Calculations on AgBaAs in P63/mmc with PBE yield a Hill-averaged shear modulus G_H of 29.02 GPa, a Hill Young's modulus E_H of 71.44 GPa, a second-order elastic constant C11 of 98.63 GPa, a second-order elastic constant C12 of 30.60 GPa, a second-order elastic constant C13 of 21.23 GPa and a second-order elastic constant C33 of 65.04 GPa. With LDA, we obtain for AgInTe2 in I-42d an atomic volume of 32 Å³ per atom. When it is measured, the volume is 33.02 Å³/atom (diffraction). Calculations on ZrWN2 in P-3m1 (1 + 1 superlattice) with r2SCAN yield a mean density of states in a window of roughly ±0.4 eV centred on E_F of 0.310 states/eV per atom. Calculations on PdNiBaAs2 in P21/m (1 + 1 superlattice) with PBEsol yield an atomic volume of 21 Å³ per atom. With PBE, we obtain for Cd2SeTe in P3m1 an enthalpy of formation of -0.5 eV per atom. With AM05, we obtain for ordered Al0.5Ga0.5As0.5Sb0.5 in Pm (3 + 3 superlattice) (remark: doubtful: it includes the strain energy of another functional's geometry) an enthalpy of formation of -0.2 eV per atom. With r2SCAN+D3(BJ), we obtain for SnHfCl8 in P2 (1 + 1 superlattice) an atomic volume of 27 Å³ per atom. With HSE06@PBE, we obtain for a sheet of Sb2SeTe2 (two layers, turned 180°, Se over Te) a calculated direct band gap of 0.738 eV. Calculations on B1 hafnium nitride with SevenNet-l3i5 (machine-learned potential) yield a polycrystalline longitudinal sound velocity of 5.517 km s⁻¹, a v_t (polycrystal) of 2.935 km s⁻¹ and a Debye temperature from elastic wave velocities of 430.4 K. Experimentally, it has a Debye temperature of 291 K (NaCl type, 298 K, diffraction, X-ray Debye-Waller factors). Calculations on NiCoSi2Ge2 in P4/mmm (2 + 2 superlattice) with PBE yield an enthalpy of formation of -0.3 eV per atom. With LDA, we obtain for a 2D sheet of MoSTe (remark: doubtful) an ionization potential of 4.7 eV. With optB86b-vdW, we obtain for Ag3Al3Li2 in Pmmm (1 + 1 superlattice) a mean density of states in a window of roughly ±0.4 eV centred on E_F of 0.236 states/eV per atom. With PBE+D3(BJ), we obtain for a 2D sheet of TaSTe (two layers, parallel, S over S) a mean density of states in a window of roughly ±0.2 eV centred on E_F of 0.707 states/eV per atom and an interlayer binding energy of the bilayer of 0.641 J m⁻². With PBE, we obtain for potassium tantalate in Pm-3m an atomic volume of 13 Å³ per atom. Experiment gives it a volume of 12.69 Å³/atom (298 K, diffraction). With PBE, we obtain for α-scandium an atomic volume of 25 Å³ per atom. In the lab, Sc (P63/mmc) shows a volume of 24.97 Å³/atom (diffraction). With r2SCAN, we obtain for ordered Ta0.5Nb0.5WCN in Pmm2 (3 + 3 superlattice) a volumetric mass density of 13.50 g/cm3, a mean nearest-neighbor separation of 2.209 angstrom, a unit-cell parameter a of 2.859 angstrom, a unit-cell parameter b of 8.806 angstrom, a c-axis lattice parameter of 10.16 angstrom and an avg. distance from Ta to its 6 NNs of 2.215 angstrom.